{"compound": "NaSbSe₂", "space_group": "R-3m", "system": "+1.5% biaxial strain in the (11-20) plane", "method": "PBEsol+D3(BJ)", "volume [Å3/atom]": 25.1}
{"compound": "Cu₂InO₄Y", "space_group": "P-6m2", "system": "2 + 2 superlattice", "method": "PBEsol", "bulk modulus [GPa]": 130}
{"compound": "B₂LaORh₂", "space_group": "I4/mmm", "system": "+1.5% shear strain between [110] and [001]", "method": "PET-MAD-S 1.6 (machine-learned potential)", "lowest zone-centre optic mode frequency (negative when imaginary) [cm-1]": 99.90}
{"compound": "GeHfMgO₅", "space_group": "Cmc2₁", "method": "TM", "volume [Å3/atom]": 12.0}
{"compound": "CaC2-type yttrium dicarbide", "system": "+2% biaxial strain in the (001) plane", "method": "HSE06", "lowest zone-centre optic mode frequency (negative when imaginary) [cm-1]": 298.1}
{"compound": "As₃Au₄Ca₄P", "space_group": "Cm", "method": "PBEsol", "vt (polycrystal) [km/s]": 2.095, "ΘD (elastic) [K]": 250.5}
{"compound": "GaIn₂N₄Sc", "space_group": "C2/m", "method": "HSE06", "theoretical minimum direct band gap [eV]": 2.416}
{"compound": "B20 GeRu", "space_group": "P2₁3", "system": "-0.5% uniaxial strain along [110]", "method": "SevenNet-0 (machine-learned potential)", "lowest zone-centre optic mode frequency (negative when imaginary) [cm-1]": 65.26}
{"compound": "HNPb₂", "space_group": "P-3m1", "method": "vdW-DF2", "bulk modulus [GPa]": 41}
{"compound": "Al₃RhTa₂", "space_group": "P6₃/mmc", "method": "PBEsol", "enthalpy of formation [eV atom⁻¹]": -0.55}
{"compound": "AsBaCa₂P", "space_group": "P4mm", "system": "on the lattice of BaCa2PSb", "method": "PBEsol", "lowest zone-centre optic mode frequency (negative when imaginary) [cm-1]": 21.44}
{"compound": "AlNTi₂", "space_group": "R3m", "measured": "AlNTi2 (MAX phase, P63/mmc): band gap = 0 eV (a metal, no gap)", "method": "r2SCAN+rVV10", "theoretical bandgap energy [eV]": 0.00}
{"compound": "ordered Sb₂Te₀.₅Se₂.₅", "space_group": "Cm", "method": "PET-MAD-S 1.6+D3(BJ) (machine-learned potential)", "enthalpy of formation [eV atom⁻¹]": -0.27}
{"compound": "Al₃Ni₅", "space_group": "Cmmm", "system": "+3% biaxial strain in the (010) plane", "method": "LDA", "near-Fermi-level density of states (DOS, window half-width ≈ 0.2 eV) [states/eV per atom]": 0.442, "strain energy [meV per atom]": 14.66, "mean in-plane normal stress in the tension-positive convention [GPa]": 6.539}
{"compound": "In₂NiPd", "space_group": "Fm-3m", "method": "LDA", "C44 [GPa]": 60.56, "ν (Hill average)": 0.392, "longitudinal sound speed in the polycrystalline material [km/s]": 4.359, "vt (polycrystal) [km/s]": 1.837, "ΘD (elastic) [K]": 247.7}
{"compound": "AsGa₃InP₃", "space_group": "R3m", "system": "-0.5% biaxial strain in the (0001) plane", "method": "HSE06", "a [Å]": 3.950, "c [Å]": 39.30, "D_calc [g cm⁻³]": 4.615, "avg. NN distance rNN [Å]": 2.408, "shortest bond length from Ga to its first coordination sphere [Å]": 2.370, "distance from Ga to its farthest first-shell neighbor [Å]": 2.441}
{"compound": "Ba₂CaO₈Ta₂", "space_group": "R-3m", "method": "SevenNet-0 (machine-learned potential)", "remark": "doubtful: the cell and its end members may not have kept one structure", "excess enthalpy over a mechanical mixture of R-3m Ba₃Ta₂O₈ and R-3m Ca₃Ta₂O₈ [meV per atom]": 50.41}
{"compound": "Ba₃NiO₄", "space_group": "R-3c", "method": "PBEsol+SOC", "total magnetic moment per atom [μB/atom]": 0.25}
{"compound": "Li2CaZnSb2", "space_group": "P-4m2", "method": "PBEsol", "lowest zone-centre optic mode frequency (negative when imaginary) [cm-1]": 52.62}
{"compound": "Na4ZnP2", "space_group": "R-3m", "method": "HSE06", "theoretical bandgap energy [eV]": 1.57}
{"compound": "CaZnOS (calcium zinc oxysulfide)", "space_group": "P6₃mc", "method": "HSE06", "enthalpy of formation [eV atom⁻¹]": -1.98}
{"compound": "NbW6", "space_group": "R-3m", "method": "r2SCAN", "electron-phonon resistivity at 300 K [micro-ohm cm]": 4.7}
{"compound": "Ga₃GdO₆", "space_group": "R3", "system": "+1.2% uniaxial strain along [0001]", "method": "PBEsol", "lowest zone-centre optic mode frequency (negative when imaginary) [cm-1]": 124.3}
{"compound": "ordered Cd₀.₇₅Hg₀.₂₅Pt", "space_group": "I4/mmm", "method": "PET-OMAD-S (machine-learned potential)", "bulk modulus [GPa]": 161}
{"compound": "HfInPd₂", "space_group": "P4/mmm", "method": "MACE-MPA-0 (machine-learned potential)", "lowest zone-centre optic mode frequency (negative when imaginary) [cm-1]": 71.89}
{"compound": "4H-tin(IV) sulfide", "space_group": "P6₃mc", "system": "+2% biaxial strain in the (0001) plane, other dimensions held", "measured": "unstrained SnS2 (4-layer polytype, P63mc): band gap = 2.22 eV (optical absorption)", "method": "DD-r2SCANH", "theoretical bandgap energy [eV]": 2.24}
{"compound": "Au₄BrClK₆", "space_group": "I4/mmm", "method": "PBEsol", "enthalpy of formation [eV atom⁻¹]": -0.69}
{"compound": "WNb6Pd", "space_group": "I4/mmm", "method": "TM", "near-Fermi-level density of states (DOS, window half-width ≈ 0.2 eV) [states/eV per atom]": 0.758}
{"compound": "t-selenium", "system": "-0.75% biaxial strain in the (10-10) plane", "measured": "unstrained Se (trigonal, P3121): highest zone-centre phonon = 237 cm⁻¹ (A1 Raman)", "method": "r2SCAN+D3(BJ)", "remark": "without LO-TO splitting", "top zone-centre optical mode [cm-1]": 236}
{"compound": "Sc2NbSiO7", "space_group": "Cm", "system": "on the lattice of Sc2NbVO7", "method": "PBEsol", "remark": "without LO-TO splitting", "top zone-centre optical mode [cm-1]": 978}
{"compound": "AlC₂V₄Zn", "space_group": "P-6m2", "method": "PET-OMat-S (machine-learned potential)", "remark": "without LO-TO splitting", "top zone-centre optical mode [cm-1]": 684}
{"compound": "AgAu₆", "space_group": "P4/mmm", "method": "HSE06", "theoretical bandgap energy [eV]": 0.00}